Task: estimate the DFT (PBE) result for HfMo$_2$N$_3$ (space group P-6m2).
Answer: density 10.66 g/cm³, mean distance to the nearest neighbour 2.212 Å, lattice constant a 2.939 Å and lattice constant c 17.17 Å

In experiments on unstrained ClNa3O (Pm-3m), the volume is 18.18 Å³/atom (diffraction).
Task: estimate the DFT (PBEsol) result for antiperovskite ClNa$_3$O (-2% equibiaxial strain in (111)).
Answer: volume 17.6 Å³ per atom